Experiment gives PbAl2O4 (Ama2) a volume of 14.14 Å³/atom (diffraction). At the DFT-r2SCAN level, lead aluminate (Ama2, No. 40) shows a cell volume per atom of 14.1 Å³/atom.

At the DFT (LDA) level, ScCu4Al (F-43m) shows a cell volume per atom of 13.0 Å³/atom.

At the DFT-r2SCAN level, Ca8Hf3GeO16 (P21/m) shows a cell volume per atom of 13.1 Å³/atom.

In the lab, V2O5 (Pmmn) shows a volume of 12.80 Å³/atom (292 K, diffraction). At the DFT-r2SCAN level, vanadium(V) oxide (P3_112, No. 151) shows a cell volume per atom of 15.0 Å³/atom.

At the DFT-r2SCAN level, Mo6Se7 (R3, No. 146) shows a cell volume per atom of 23.0 Å³/atom.

Measurements on NaSnN (P63mc) find a volume of 17.44 Å³/atom (220 K, diffraction). At the HSE06+D3 level, NaSnN (R3m) shows a cell volume per atom of 16.5 Å³/atom.

According to DFT-r2SCAN, Si5O2N2 (P21) has a cell volume per atom of 15.1 Å³/atom.

According to DFT-r2SCAN, Mn23B2C4 (Imm2) has a cell volume per atom of 10.8 Å³/atom.

At the rev-vdW-DF2 level, TcBiO5 (P-1, No. 2) shows a cell volume per atom of 18.1 Å³/atom.

According to DFT-r2SCAN, AlNiCoTi (F-43m, No. 216) has a cell volume per atom of 12.6 Å³/atom.

In experiments on BaMoO4 (I41/a), the volume is 16.67 Å³/atom (298 K, diffraction). At the DFT-r2SCAN level, tetragonal barium molybdate shows a cell volume per atom of 16.8 Å³/atom.

When GeF2 (P212121) is measured, the volume is 16.73 Å³/atom (diffraction). At the r2SCAN+rVV10 level, germanium difluoride (P2_12_12_1, No. 19) shows a cell volume per atom of 15.2 Å³/atom.